SnMgN2 in I41/amd was studied in DD-r2SCANH, where its calculated electronic band gap equals 3.16 eV. Measurements on SnMgN2 (alloy, Fm-3m) find a band gap of 2.3 eV.

YBiO2Se in Cmcm was studied in MACE-MPA-0 (machine-learned potential), where its VRH shear modulus G equals 20.06 GPa, its VRH Young's modulus equals 55.26 GPa, its maximum zone-centre phonon frequency ω_max of the modelled cell equals 515.4 cm^-1, its alloy formation enthalpy from the I4/mmm parent compounds Bi2O2Se and Y2O2Se equals 5.403 meV per atom, its Poisson's ratio νH in the Hill approximation equals 0.377 and its aggregate compressional wave velocity VP equals 3.738 km s⁻¹.

Within GGA-PBEsol, CaYB4 in P6/mmm is found to have a lowest zone-center optical phonon frequency (negative if imaginary) of 182.2 cm^-1, a basal-plane ρe-ph at 300 K of 19.46 μΩ-cm, a phonon-limited resistivity along the c axis at 300 K of 96.35 μΩ-cm, an electron-phonon coupling constant λ of 0.371 and an electron mean free path (EMFP) at 300 K of 8.538 nm.

ZrSrF6 in Fm-3m was studied in AM05 (remark: doubtful), where its directional harmonic mean hole mass ⟨1/mh*⟩⁻¹ equals 6.103 m0.

Sn3GeO8 in P-4m2 (at 10 GPa) was studied in rigid-ion Morse (force field), where its V/N equals 11.9 Å^3/atom.

Within GGA-PBEsol, AuSiAs in R3m (-1.5% uniaxial strain along [11-20]) is found to have a V/N of 21.9 Å^3/atom.

SnRu3Ti2 in P-3m1 was studied in GGA-PBEsol (remark: doubtful: the gap is so narrow that the bands may be inverted), where its electron effective mass m* equals 0.77 m0.

Within r²SCAN, Al5N2P2Sb in R3m is found to have a unit cell dimension a of 3.598 Å, a lattice parameter c of 46.42 Å, a crystallographic density Dx of 3.318 g/cm^3, an avg. NN distance rNN of 2.120 Å, a min. Al–1NN distance of 1.859 Å and a distance from aluminum to the furthest atom in its first coordination sphere of 2.355 Å.

Within GLLB-SC, YBi3S4Se2 in Pm is found to have a directional harmonic mean hole mass ⟨1/mh*⟩⁻¹ of 0.582 m0.

Within GGA-PBEsol, Ag5Pd in Cmmm (+2.4% biaxial strain in the (100) plane) (remark: without LO-TO splitting) is found to have an ω_max(Γ) of 178 cm^-1.

VTl2F6 in Fm-3m (+1.6% uniaxial strain along [111], other dimensions held) was studied in MACE-MPA-0 (machine-learned potential), where its lowest zone-center optical phonon frequency (negative if imaginary) equals -34.65 cm^-1.

Within GGA-PBEsol, Hf2Pt2S2Te5Se in Cm is found to have a crystallographic density Dx of 8.774 g/cm^3, an avg. NN distance rNN of 2.569 Å, a unit cell dimension a of 12.23 Å, a unit-cell parameter b of 7.511 Å, a lattice parameter c of 8.754 Å and an angle β between the conventional lattice vectors a and c of 134.0 degrees.

RuCr3 in Immm was studied in GGA-PBEsol, where its electronic DOS in a window of about ±0.2 eV centered on the Fermi energy equals 1.087 states/eV per atom, its avg. Fermi velocity vF equals 3.281 10⁵ m/s, its VRH shear modulus G equals 128.1 GPa, its VRH Young's modulus equals 335.3 GPa, its Poisson's ratio νH in the Hill approximation equals 0.309 and its aggregate compressional wave velocity VP equals 7.165 km s⁻¹.

Within GW (G0W0@r2SCAN), wurtzite InP in P63mc (-4.5% biaxial strain in the (10-10) plane) is found to have a calculated electronic band gap of 1.36 eV. Measurements on InP (P63mc) find a band gap of 1.42 eV (nanostructure, 300 K, photoluminescence).

Within GGA-PBEsol, SnMg2SiN4 in I-42m (at 10 GPa) (remark: without LO-TO splitting) is found to have an ω_max(Γ) of 837 cm^-1.

Within HSE, Ga2Al4PNAs4 in Cm (+3% shear strain between [001] and [010]) (remark: without LO-TO splitting) is found to have an ω_max(Γ) of 621 cm^-1.